When the rubidium sodium iridium oxide RbNaIrO$_{4}$ (No. 15) is calculated with r²SCAN+rVV10, the average volume per atom is 15.3 Å^3/atom.
When the cesium silver tantalum sulfide Cs$_{2}$AgTaS$_{4}$ (No. 2) is calculated with r²SCAN+rVV10, the average volume per atom is 30.1 Å^3/atom. Experimentally, Cs2AgTaS4 (Fddd) has a volume of 32.40 Å³/atom (diffraction).
We ran r²SCAN+rVV10 on Zn$_{8}$(ClO$_{4}$)(NO$_{3}$)$_{15}$ (No. 146) and found that its average volume per atom is 11.4 Å^3/atom.
When trigonal Te is calculated with r²SCAN+D4, the average volume per atom is 34.9 Å^3/atom. As measured, Te (P3121) has a volume of 34.00 Å³/atom (diffraction).
We ran r2SCAN on the thallium lanthanum fluoride TlLaF$_{6}$ (No. 11) and found that its average volume per atom is 13.3 Å^3/atom.
When ordered Rb$_{0.2}$Na$_{0.2}$Li$_{0.6}$Br (No. 4) is calculated with PBE, the average volume per atom is 31.6 Å^3/atom.
We ran r²SCANh on CdAs$_{2}$O$_{6}$ (No. 162) and found that its average volume per atom is 11.0 Å^3/atom. In the lab, it shows a volume of 10.91 Å³/atom (293 K, diffraction).
We ran r2SCAN on CsI (Fm-3m) and found that its average volume per atom is 59.0 Å^3/atom. As measured, CsI (Pm-3m) has a volume of 47.62 Å³/atom (diffraction).
We ran PBE on TaNb$_{2}$Sn intermetallic (No. 131) and found that its average volume per atom is 18.8 Å^3/atom.
We ran PBE on the potassium tantalum telluride K$_{3}$TaTe$_{4}$ (No. 114) and found that its average volume per atom is 41.0 Å^3/atom.
We ran r2SCAN on Rb2NaAlP2 (Ibam) and found that its average volume per atom is 27.0 Å^3/atom.
We ran r2SCAN on Pd3F10 (C2/m) and found that its average volume per atom is 14.1 Å^3/atom.
When the cesium aluminum iodide CsAlI$_{4}$ (No. 14) is calculated with HSEsol, the average volume per atom is 44.6 Å^3/atom.
We ran PBE on the silver phosphide Ag$_{3}$P$_{11}$ (No. 8) and found that its average volume per atom is 20.9 Å^3/atom. Experiment gives it a volume of 20.31 Å³/atom (diffraction).
We ran r²SCAN+rVV10 on the sodium gallium sulfide NaGaS$_{2}$ (No. 122) and found that its average volume per atom is 22.2 Å^3/atom.
We ran r²SCAN+D4 on AsSBr (No. 14) and found that its average volume per atom is 26.7 Å^3/atom.
When the potassium sodium osmium oxide K$_{2}$NaOsO$_{6}$ (No. 44) is calculated with r2SCAN, the average volume per atom is 14.5 Å^3/atom.
We ran r2SCAN on K2NiF4-type Sr$_{2}$CoO$_{4}$ and found that its average volume per atom is 12.7 Å^3/atom.
When the titanium aluminum carbide Ti$_{2}$Al$_{3}$C$_{4}$ (No. 194) is calculated with r2SCAN, the average volume per atom is 10.8 Å^3/atom.
When Fe$_{5}$O$_{4}$F$_{4}$ (No. 160) is calculated with r²SCAN+U, the average volume per atom is 12.1 Å^3/atom.
When BeSbF$_{5}$ (No. 1) is calculated with r²SCAN+rVV10, the average volume per atom is 13.7 Å^3/atom.
We ran r²SCAN+rVV10 on HgSc2S4 (Fd-3m, No. 227) and found that its average volume per atom is 22.2 Å^3/atom.
We ran HSEsol on the lithium tantalum selenide Li$_{3}$TaSe$_{4}$ (No. 121) and found that its average volume per atom is 24.5 Å^3/atom.
We ran PBE on HfNiGa (P-6m2) and found that its average volume per atom is 15.9 Å^3/atom.